{"compound": "ZnP2 (zinc diphosphide)", "space_group": "#33", "method": "r2SCAN", "static dielectric constant κ": 9.9, "expt.": "ZnP2 (P21/c): static permittivity = 9.1 (along a)"}